Simulation summary

Compound & Space group & System & Theory & Remark & Result & measured \\
\hline
NbSSe & R3m & - & r2SCAN+rVV10 & - & heat of formation -1.10 eV atom⁻¹ & - \\
ScAsSe$_2$Te & - & two-dimensional crystal, at the lattice parameters of ScSbSe$_2$Te & DFT-PBE & doubtful: differences from other cells or methods may come from unequal k-meshes, smearings or other settings & lowest zone-centre optic mode frequency (negative when imaginary) 18.83 cm^-1 & - \\
Zr$_2$AlC MAX phase & P6$_3$/mmc & - & LAK & - & average DOS within approximately ±0.2 eV of the Fermi level 0.286 states/eV per atom & - \\
Ni$_7$AuIn$_4$ & P2/m & [100], [010] shear strain component = +1.5% & r2SCAN+rVV10 & - & average DOS within approximately ±0.4 eV of the Fermi level 0.668 states/eV per atom & - \\
Li2FeVF7 & Imm2 & - & PBE+U & - & net magnetic moment μ 0.18 μB/atom & - \\
scrutinyite-type tin dioxide & - & - & MACE-MPA-0 (machine-learned potential) & without LO-TO splitting & maximum zone-center phonon frequency (no LO-TO splitting) 680 cm^-1 & SnO2 (rutile, P42/mnm): highest zone-centre phonon = 777 cm⁻¹ (single crystal, B2g mode) \\
Li$_2$NbAsO$_6$ & R3 & uniaxial strain ∥ [0001]: +1.5% & DFT-PBEsol & - & length of lattice vector a 5.045 Å; lattice constant c 14.19 Å; density 4.424 g/cc; average nearest-neighbor distance 1.907 Å; shortest Nb–X distance (X in the first shell) 1.915 Å; longest Nb–X distance (X = first-shell neighbor) 2.080 Å & - \\
In$_2$B$_4$N$_5$As & P3m1 & - & PBE+D3(BJ) & - & average volume per atom 11.5 Å^3/atom & - \\
ordered Hf$_{0.5}$Ti$_{0.5}$Se$_{1.5}$Te$_{0.5}$ & - & two-dimensional crystal & WC & doubtful: it includes the strain energy of another functional's geometry & heat of formation -1.08 eV atom⁻¹ & - \\
MnPSe3 & R-3 & at 4 GPa & rSCAN & - & highest spin magnetic moment among all atomic sites 4.166 μ_B & MnPSe3 (R-3): ordered moment = 4.67 μB (for Mn, give or take 0.15, at 15 K, by neutron total scattering, on a powder) \\
GeZr$_3$O$_8$ & R$\bar{3}$m & at the lattice parameters of HfZr$_3$O$_8$ & DFT (r2SCAN) & - & theoretical E$_{gap}$ 2.49 eV & - \\
Cu2CoSiTe4 & I-42m & - & DFT (r2SCAN) & not the ground state; doubtful: it includes the strain energy of another functional's geometry & heat of formation -0.10 eV atom⁻¹ & - \\
SrBiCuSe$_3$ & Cmcm & - & DFT-PBE & - & heat of formation -0.85 eV atom⁻¹ & - \\
Hg$_2$PCl & P3m1 & - & PET-OMat-S (machine-learned potential) & - & heat of formation -0.19 eV atom⁻¹ & - \\
Nb$_3$Au & Pm$\bar{3}$n & uniaxial strain ∥ [110]: +1.5% & DFT-PBEsol & - & average volume per atom 17.3 Å^3/atom & unstrained Nb3Au (Pm-3n): volume = 17.56 Å³/atom (diffraction) \\
tetragonal beryllium sulfate & - & pressurized to 2 GPa & HSE06@PBE & - & theoretical E$_{gap}$ 9.07 eV & - \\
NbP & P-6m2 & +1.5% biaxial strain in the (0001) plane & SCAN & - & average volume per atom 16.2 Å^3/atom & - \\
PbBi$_2$Te$_4$ & - & two-dimensional crystal & HSE06@PBE & - & ionization energy 5.46 eV & - \\
RuCuNi & I4mm & - & PET-OMat-S (machine-learned potential) & - & bulk modulus B 197 GPa & - \\
ZnMn$_2$Te$_4$ & Fd$\bar{3}$m & +1.5% (111) biaxial strain & DFT-PBE & - & average DOS within approximately ±0.4 eV of the Fermi level 0.466 states/eV per atom; spin polarization P close to the Fermi level 48.18 %; highest spin magnetic moment among all atomic sites 3.720 μ_B; E$_{strained}$ − E$_{unstrained}$ 2.730 meV/atom; mean in-plane stress (negative in compression) 1.201 GPa & - \\
Fe$_5$Co$_4$Pt$_2$Ni$_3$ & P4mm & uniaxial strain ∥ [001]: -3% & DFT-PBE & - & net magnetic moment μ 1.67 μB/atom & - \\
Al4SbPAs2 & Pm & - & GFN1-xTB (tight binding) & - & lowest zone-centre optic mode frequency (negative when imaginary) -35.62 cm^-1 & - \\
ScCu2InO4 & C2/m & +2% uniaxial strain along [001] & DFT-PBEsol & without LO-TO splitting & maximum zone-center phonon frequency (no LO-TO splitting) 674 cm^-1 & - \\
RbAgCuBr$_4$ & P4$_2$/mmc & -2% (100) biaxial strain & PET-OMat-S (machine-learned potential) & - & E$_{strained}$ − E$_{unstrained}$ 2.256 meV/atom; mean in-plane stress (negative in compression) -0.500 GPa & - \\